beta-Pt3Nb by PET-OMATPES (a learned potential that was trained on r2SCAN), at its own relaxed structure and not DFT's => volume 15.8 Å³/atom; vs measured: volume 15.35 Å³/atom (diffraction)
A15 IrCr3 by BLYP => spin moment of Cr 1.25 μB
caesium tin iodide (CsSnI3) [Pnma], on the r2SCAN+rVV10 structure by mTASK (remark: it relaxed far from the starting structure) => computed band gap 1.25 eV
β-gallium sesquiselenide [Cc] by PBE0 => volume 25.4 Å³/atom; vs measured: volume 24.56 Å³/atom (diffraction)
zinc telluride (ZnTe) [F-43m] by r2SCAN0 => computed band gap 3.21 eV; vs measured: band gap 2.26 eV (298 K)
B2 caesium chloride by revPBE => highest phonon at Γ with LO-TO splitting 131 cm⁻¹, LO phonon at Γ 131 cm⁻¹; vs measured: zone-centre LO phonon 160 cm⁻¹ (CsCl type)
caesium hydroxide (CsOH) [Cmc2_1] by revTPSS => lattice constant a 4.345 Å, lattice constant b 11.401 Å, lattice constant c 4.522 Å
wurtzite-stannite MgCu2SiS4 by OFR2 => lattice constant a 7.509 Å, lattice constant b 6.369 Å, lattice constant c 6.146 Å; vs measured: a = 7.563, b = 6.448, c = 6.179 Å (single crystal, single-crystal X-ray diffraction, on the paper's own axes)
Cu12Sb4S13 tetrahedrite by SCAN => volume 18.7 Å³/atom; vs measured: volume 19.00 Å³/atom (295 K, diffraction)
GaInO3 II, on the r2SCAN structure by G0W0 from r2SCAN => computed band gap 3.65 eV; vs measured: GaInO3 (β-Ga2O3 type, C2/m): band gap 3.3 eV (approximate)
cubic lanthanum dihydride by PBE => energy of formation -0.63 eV/atom; vs measured: formation enthalpy -49.6 kcal/mol (dissociation pressure)
stolzite (lead(II) tungstate) by r2SCAN0 => isotropic shear modulus 27.1 GPa, isotropic Young's modulus 72.9 GPa, isotropic Poisson's ratio 0.345, elastic constant C11 118 GPa, elastic constant C12 74.3 GPa, elastic constant C13 55.5 GPa
NaBO2 [R-3c] by r2SCAN+D4 => volume 10.6 Å³/atom; vs measured: volume 11.08 Å³/atom (diffraction)
Ca12Al14O33 [I-4] by BLYP => energy of formation -3.29 eV/atom; vs measured: Ca12Al14O33 (I-43d): formation enthalpy -3.4104 eV/atom (298 K)
apatite pentacalcium fluoride triphosphate by r2SCANh => elastic constant C33 196 GPa, elastic constant C44 36.3 GPa, elastic constant C66 52.4 GPa; vs measured: C33 180.5 GPa (fluorapatite, single crystal, 298 K, natural crystal, ultrasonic pulse superposition), C44 43.7 GPa (fluoroapatite, single crystal, fitted to leaky surface wave velocities, line-focus acoustic microscopy), C66 49.5 GPa (fluorapatite, sonic velocity)
CeTe3 [Cmcm] by LAK (remark: in its own antiferromagnetic order) => net moment 0.00 μB/atom